DFT-r2SCAN run on RbZn2P3 [Imm2] finished: density = 3.72 g/cc, decomposition energy ΔE_d (compound minus competing phases) = 216 meV atom⁻¹, E_coh per atom = 2.53 eV atom⁻¹, DOS(E_F) = 0.26 per eV per atom
DFT-HSE06 run on CaMgPb [F-43m] finished: theoretical energy gap = 0.90 eV
r2SCAN+U run on nickel(III) oxide (Ni2O3) [R-3c] finished: energy of the lowest non-ferromagnetic order relative to the ferromagnetic state = 35.6 meV per magnetic atom
r2SCAN+rVV10 run on Ba2CuO2Br [R-3m] finished: density = 4.85 g/cc, decomposition energy ΔE_d (compound minus competing phases) = -6 meV atom⁻¹, E_coh per atom = 4.90 eV atom⁻¹
DFT-PBE run on Hf3Ni4Si4 [Immm] finished: modulus of rigidity = 110 GPa, Young's modulus = 273 GPa
DFT-r2SCAN run on Mn8Co3Ni3Cu2 [Pm-3m] finished: cell volume per atom = 12.4 Å^3/atom
G₀W₀@r2SCAN run on BaHfN2 [P4/nmm], start: r²SCAN finished: min. E_g^dir (G0W0, r2SCAN start) = 2.64 eV; vs experimental value: smallest direct gap = 2.18 eV (298 K, diffuse reflectance)
DFT-r2SCAN run on TbGa2 [P6/mmm] finished: K_0 = 83 GPa